Calculated properties

formula, space group, case, expt., method, remark, calculated energy band gap [eV]
ordered Ge₁.₅Sn₀.₅SiN₄, No. 6, -, -, HSE06@PBE, -, 3.40
hexagonal lanthanum oxysulfide(112̄0) slab, -, thickness t = 4.1 Å, -, DFT (PBE), -, 2.81
hexagonal tantalum disilicide(0001) slab, -, thickness t = 4.4 Å, "bulk TaSi2 (P6222): band gap 0 eV (a metal, no gap)", PW91, -, 0.00
palladium diarsenide(001) slab, No. 15, thickness t = 8.0 Å, -, hybrid DFT (HSE06), -, 0.00
ordered In₀.₅Ga₀.₅Se, No. 164, "isolated sheet, 3 layers thick", -, PBEsol+D3(BJ), -, 0.84
TiGeO4, Cmmm, -, -, DFT (r2SCAN), -, 1.69
zincblende copper(I) chloride(110) slab, -, thickness t = 9.6 Å, bulk CuCl (F-43m): band gap 3.4 eV, DFT (PBE), "doubtful: the cells may differ in a second way, such as a distortion that only some of them made, so their differences needn't come from the stated change", 1.13
HgPb₃SeTe₃(010) slab, No. 38, thickness t = 12.1 Å, -, DFT (PBE), -, 1.12
MgV2O6, C2/m, -, -, HSEsol, -, 4.10
LiAg2Br3, Cmmm, "(100) surface, 8.4 Å film", -, hybrid DFT (HSE06), -, 2.36
ordered Zn₀.₅Cd₀.₅In₂O₄, No. 216, -, -, DFT (PBE), -, 0.99
Al₄BInN₆, No. 8, -, -, DFT (PBEsol), -, 2.53
4H-carbon(0001) slab, -, H-capped slab of thickness 12.4 Å, "bulk C (diamond, Fd-3m): band gap 5.5 eV (298 K)", HSEsol, -, 3.21
SnS2, I-42d, -, "SnS2 (2H polytype, hexagonal layered, P-3m1): band gap 2.25 eV (single crystal, 300 K, FTIR optical absorption)", r2SCAN+D3(BJ), -, 2.10
BiSb₃Te₆, No. 8, -, "BiSb3Te6 (alloy, R-3m): band gap 0.17 eV (FTIR absorption edge)", r2SCAN+rVV10, doubtful: the gap is so narrow that the bands may be crossed or inverted, 0.11
Ta2VSi6, C222, "(001) surface, 19.6 Å film", -, vdW-DF, -, 0.00